Calculated properties

| Compound | Space group | Case | Functional | Remark | Volume [Å³ per atom] | experiment |
|---|---|---|---|---|---|---|
| NiCuCo$_{4}$Ru$_{6}$ | P3m1, No. 156 | - | DFT (PBEsol) | - | 12.2 | - |
| La2YScO6 | P21/c | +1.6% biaxial strain in the (001) plane | DFT (r2SCAN) | - | 14.6 | - |
| LaY2Co4Pb2 | C2/m | - | DFT (r2SCAN) | - | 21.4 | - |
| cubic GaMn$_{3}$ | Fm$\bar{3}$m, No. 225 | +2% biaxial strain in the (111) plane | DFT (r2SCAN) | doubtful | 15.1 | - |
| PtVS$_{2}$Te$_{2}$ | P2/m, No. 10 | - | rev-vdW-DF2 | - | 22.3 | - |
| anti-CdI2-type dititanium oxide | - | -1% uniaxial strain along [1-100] | MS0 | - | 12.1 | - |
| Ag$_{3}$Sr | P6$_{3}$/mmc, No. 194 | - | DFT (PBEsol) | - | 23.6 | - |
| C6H16O14 | P-1 | at 0.5 GPa | PET-OMAD-S+D3(BJ) (machine-learned potential) | - | 6.8 | C6H16O14 (P-1) at ambient pressure: volume = 7.50 Å³/atom (295 K, diffraction) |